DFT results

GGA-PBEsol run on brownmillerite Sr2In2O5 (Ima2), +2% uniaxial strain along [001], other dimensions held (remark: doubtful) finished: total (electronic + ionic) dielectric constant = 14.7
GGA-PBEsol run on YInO3 (R3c) finished: total (electronic + ionic) dielectric constant = 14.3; vs lab value: YInO3 (P63cm): static permittivity = 10 (295 K, impedance spectroscopy)
GGA-PBEsol run on InCd2NaSe3S (Cm) (remark: doubtful) finished: total (electronic + ionic) dielectric constant = 9.6
r²SCAN run on BaAs2B2O7 (R32) finished: total (electronic + ionic) dielectric constant = 10.5
r2SCAN+D3(BJ)-ATM run on BaNaTeF (P4/nmm) finished: total (electronic + ionic) dielectric constant = 10.0
r²SCAN run on InRaO6I (P312) finished: total (electronic + ionic) dielectric constant = 9.4
r²SCAN run on LaLuO3 (lanthanum lutetium oxide) (Pmn2_1) finished: total (electronic + ionic) dielectric constant = 29.0; vs lab value: LaLuO3 (perovskite, Pnma): static permittivity = 22 (single crystal)
r2SCAN+D4 run on CdRb2F2Cl2 (I4/mmm) finished: total (electronic + ionic) dielectric constant = 6.0
GGA-PBEsol run on LN-type zinc metatitanate, +1.6% uniaxial strain along [1-100] finished: total (electronic + ionic) dielectric constant = 38.5; vs lab value: unstrained ZnTiO3 (R-3): static permittivity = 20 (at 1 MHz)
r²SCAN run on 2H-carborundum, +3% shear strain between [1-100] and [11-20] finished: total (electronic + ionic) dielectric constant = 10.0; vs lab value: SiC (4H, P63mc): static permittivity = 10 (298 K, undoped)
GGA-PBEsol run on Ba3Se2Te (P-3m1) finished: total (electronic + ionic) dielectric constant = 13.6
r²SCAN run on Cs4HCl2Br (P2/m) finished: total (electronic + ionic) dielectric constant = 7.3
GGA-PBEsol run on Cu2LuLaO2Se2 (P4mm), -0.8% uniaxial strain along [100] (remark: doubtful) finished: total (electronic + ionic) dielectric constant = 20.9
GGA-PBEsol run on barium tungsten oxide Ba2WO5 (Pnma), +3% uniaxial strain along [001], other dimensions held finished: total (electronic + ionic) dielectric constant = 77.7
GGA-PBEsol run on SrH4O2Cl2 (C2/m) finished: total (electronic + ionic) dielectric constant = 4.7
GGA-PBEsol run on barium cadmium tungsten oxide Ba2CdWO6 (I4/m) finished: total (electronic + ionic) dielectric constant = 27.5
r²SCAN run on RbAcSeTe (R3m), on the lattice of KAcSeTe finished: total (electronic + ionic) dielectric constant = 10.2
r²SCAN run on cesium silver iridium chloride Cs2AgIrCl6 (P-3m1) finished: total (electronic + ionic) dielectric constant = 6.2
r²SCAN run on two-layer pseudowollastonite (CaSiO3) (C2/c), +2% biaxial strain in the (001) plane, other dimensions held finished: total (electronic + ionic) dielectric constant = 10.3; vs lab value: unstrained CaSiO3 (α, C2/c): static permittivity = 6.82 (ceramic, at microwave frequency)
r2SCAN+D3(BJ)-ATM run on ordered Ba0.25Sr0.5Ca0.25Se (P2/m) finished: total (electronic + ionic) dielectric constant = 11.9
GGA-PBEsol run on SiS2 (silicon(IV) sulfide) (P3_221) finished: total (electronic + ionic) dielectric constant = 9.3
r2SCAN+D4 run on K2TlAsCl6 (R3) finished: total (electronic + ionic) dielectric constant = 29.4
GGA-PBEsol run on PbZrO3 (lead zirconium oxide) (P2_1/m), at 8 GPa finished: total (electronic + ionic) dielectric constant = 25.9; vs lab value: PbZrO3 (phase not stated) at ambient pressure: static permittivity = 80 (ceramic, 298 K, small AC field, antiferroelectric)
GGA-PBEsol run on Ga2In5P7 (Imm2) (remark: doubtful) finished: total (electronic + ionic) dielectric constant = 14.0
GGA-PBEsol run on ordered FrRb0.5K1.5H3 (Cm) finished: total (electronic + ionic) dielectric constant = 9.9
GGA-PBEsol run on ordered Al0.25In0.75OF (P3m1) finished: total (electronic + ionic) dielectric constant = 9.2
GGA-PBEsol run on MgB2S4 (I4/m) finished: total (electronic + ionic) dielectric constant = 14.3
r²SCAN run on LaTaO4 (lanthanum orthotantalate) (Cmc2_1) finished: total (electronic + ionic) dielectric constant = 47.0; vs lab value: LaTaO4 (monoclinic P21/c): static permittivity = 21.2 (ceramic, 300 K, infrared reflectivity fit)
GGA-PBEsol run on antiperovskite Mg3NSb (remark: doubtful) finished: total (electronic + ionic) dielectric constant = 33.1
GGA-PBEsol run on Ba2LaTaO6 (C2/m), -3% biaxial strain in the (001) plane finished: total (electronic + ionic) dielectric constant = 31.7; vs lab value: unstrained Ba(La0.5Ta0.5)O3 (alloy): static permittivity = 37 (ceramic, microwave)
GGA-PBEsol run on LiC2HO2 (P-1), +3% uniaxial strain along [100], other dimensions held finished: total (electronic + ionic) dielectric constant = 4.7
r²SCAN run on WLi2NaO3F3 (R3) finished: total (electronic + ionic) dielectric constant = 8.0